How well do first-principles methods describe YPb3 (Pm-3m)?

Lattice constant a: calculated: r2SCAN 4.862 Å; LDA 4.759 Å; PBEsol 4.804 Å; PBE 4.899 Å | expt.: 4.814 Å (diffraction); 4.813 Å (experimental value quoted from Havinga et al. 1970); 4.823 Å (diffraction)